Computed values

| Compound | Symmetry | Case | Theory | Result | experiment |
|---|---|---|---|---|---|
| monoclinic VMgP₂O₇ | C2 | - | r2SCAN+U | largest atomic moment 2.27 μB; magnetisation 0.00 T; lead of parallel spins over the best other order -1 meV per magnetic atom | - |
| orthorhombic nickel tantalum sulfide NiTaS₂ | Pnma | nonmagnetic calculation | r2SCAN | bulk modulus 116 GPa | - |
| monoclinic BiTlP₂S₆ | P2₁ | - | r2SCAN | energy given off on taking up O2 5.70 eV per molecule; mass that the first step takes up as O2 2.2 % | - |
| CrSeO4 | Pm | - | HSE06 | computed least direct gap 2.66 eV | - |
| tetragonal chromium titanium oxide CrTi₂O₆ | P4₂/mnm | - | r2SCAN+U+rVV10 | largest atomic moment 1.74 μB; magnetisation 0.26 T; lead of parallel spins over the best other order 5 meV per magnetic atom | - |
| 1T-MnLi₂O₂ | - | compare: mixture | PBE | volume in PBE 9.33 Å³ per atom; formation energy in PBE -1.595 eV per atom; largest moment on an atom in PBE 4.11 μB | volume = 9.38 Å³/atom (diffraction) |
| triclinic mercury tantalum bromide Hg₂TaBr₆ | P1̄ | - | HSE06 | computed band gap 1.7 eV | - |
| tetragonal europium silver silicide EuAg₂Si₂ | I4/mmm | - | PBE | computed band gap 0.0 eV | - |
| alpha-NaVO3 | C2/c | - | r2SCAN+U | density 2.92 g/cm³; energy above competing phases -44 meV/atom | density = 2.91 g/cm³ (α, monoclinic, single crystal, calculated from measured cell, X-ray density) |
| HgZr2O4F2 | C2/m | - | DD-r2SCANH with spin-orbit coupling | computed band gap 6.1 eV | - |
| K3CuF5 | P-1 | - | r2SCAN | volume 16 Å³/atom | - |
| monoclinic LiLaC₂O₆ | C2/c | - | r2SCAN+rVV10 | bulk modulus 102 GPa | - |
| orthorhombic strontium hafnium oxide | Imma | - | GW (G₀W₀@r2SCAN) | computed band gap 6.3 eV | SrHfO3 (cubic perovskite, Pm-3m): band gap = 6.1 eV |
| Li4OI2 | P4/mmm | - | PBE | formation energy -1.4 eV/atom | - |
| MgSiF6·2H2O | P-1 | - | r2SCAN+rVV10 | formation energy -2.5 eV/atom | - |
| BeMnCl4 | I-42m | - | r2SCAN+U | density 2.11 g/cm³ | - |
| monoclinic gadolinium bismuth fluoride GdBiF₆ | P2₁/m | - | r2SCAN | density 7.69 g/cm³; energy above competing phases 3 meV/atom; cohesive energy 4.96 eV/atom | - |
| rhombohedral Co-Ni compound Co₂Ni | R3̄m | - | r2SCAN | formation energy 0.0 eV/atom | - |
| cubic Yb-Au-Pb compound YbAuPb | F4̄3m | - | PBE | net magnetic moment 0.0 μB/atom | - |
| hexagonal platinum monoboride | P6₃/mmc | - | r2SCAN | formation energy 0.1 eV/atom | - |
| monoclinic sodium aluminum chromium fluoride NaAlCrF₆ | C2/c | - | r2SCAN+U | density 3.22 g/cm³ | - |
| cubic barium lutetium bismuth oxide Ba₂LuBiO₆ | Fm3̄m | - | DD-r2SCANH with spin-orbit coupling | excess of the least direct gap over the band gap by DD-r2SCANH 0.16 eV | - |
| cubic CrPSe | P2₁3 | - | PBE | formation energy -0.3 eV/atom | - |
| monoclinic titanium vanadium nickel silicide TiVNi₂Si₂ | P2₁/m | - | r2SCAN | bulk modulus 185 GPa | - |